First-principles data

With PBEsol, we obtain for Zn3HgMgSe5 (R3m, rhombohedral) (using the MgHgZn3S5 cell parameters) (remark: doubtful) a direction-averaged optical dielectric constant of 7.579 and a n∞ (orientational average) of 2.753.
Calculations on IrNaCs2Cl6 (Fm-3m, cubic) (+0.8% [110] uniaxial strain) with r²SCANh yield a computed energy gap of 2.82 eV.
Calculations on Cu2Co2PtNi (P4/mmm) with SevenNet-l3i5 (machine-learned potential) yield a volume per atom of 12.2 A^3/atom.
With r²SCAN+SOC, we obtain for TaLaGe (P4/nmm, tetragonal) (using the LaZrGe cell parameters) an electronic density of states near the Fermi level (within about 0.2 eV) of 0.834 states/eV per atom.
With PBEsol, we obtain for ordered BaS0.5Te0.5 (R-3m, rhombohedral) a mass per unit volume of 4.950 g/cm3, an average nearest-neighbor distance ⟨dNN⟩ of 3.266 Å, a cell parameter a of 4.673 Å, a cell length c of 23.12 Å and a mean distance between the barium site and the 6 closest atoms of 3.318 Å.
Calculations on Mg2Sn2SSe3 (Pmm2) with PBEsol yield a computed smallest valence-to-conduction band gap at the same k-point of 0.750 eV.
With WC, we obtain for ordered Zr0.25Ti0.75Cu (P4mm, tetragonal) (using the ZrTi3Au4 cell parameters) an electronic density of states near the Fermi level (within about 0.2 eV) of 0.740 states/eV per atom.
With r²SCAN+rVV10, we obtain for L12 SnNi3 (Pm-3m, cubic) a formation energy of -0.16 eV atom⁻¹. In the lab, SnNi3 (P63/mmc) shows a formation enthalpy of -93.8 kJ/mol, or -0.243 eV per atom.
With MN15-L, we obtain for InAlN2 (R3m) (-1.5% biaxial strain in the (10-10) plane) a computed smallest valence-to-conduction band gap at the same k-point of 1.130 eV. In experiments on Al0.5In0.5N (alloy, wurtzite, P63mc), the optical gap is 2.56 eV (film, sputtered on sapphire, degenerate n-type 10^20-10^21 cm-3, Burstein-Moss shifted).
Calculations on PGaSO6 (P312) with r²SCAN+D3(BJ) yield a harmonic average of the effective mass of holes over crystal directions of 0.464 m0.
Calculations on rutile (titanium dioxide) (strained +3.6% in shear between [110] and [001]) with LDA yield a direction-averaged optical dielectric constant of 8.113 and a n∞ (orientational average) of 2.848. Experiment gives unstrained TiO2 (rutile, P42/mnm) an electronic permittivity of 7.37 (weighted mean over directions) and a refractive index of 2.616 (at 589 nm, lower of two principal indices).
Calculations on Sc3CPb (Pm-3m, cubic) with PBEsol yield a Poisson's ratio (Hill) of 0.188, a longitudinal wave velocity of the polycrystalline aggregate of 5.798 km s⁻¹, a transverse elastic wave velocity in the polycrystal of 3.595 km s⁻¹ and a Debye temperature from elastic constants of 447.5 K.
Calculations on CuTa3 (Pm-3n, cubic) with r2SCAN yield a computed energy gap of 0.00 eV.
Calculations on H3F2 (P1) (at 3 GPa) with r²SCAN+D3(BJ) yield a computed energy gap of 9.47 eV.
With mBEEF, we obtain for LiF (P63/mmc) a computed energy gap of 8.97 eV. When LiF (Fm-3m) is measured, the band gap is 14.2 eV (bulk).
With r²SCAN+D3(BJ), we obtain for In3AlS6 (Cm) (+3.6% shear strain between [100] and [010]) (remark: doubtful: the cells may differ in a second way, such as a distortion that only some of them made, so their differences needn't come from the stated change) an average nearest-neighbor distance ⟨dNN⟩ of 2.424 Å, a distance from indium to the closest atom in its first coordination shell of 2.482 Å and a longest In bond length in the first coordination shell of 2.894 Å.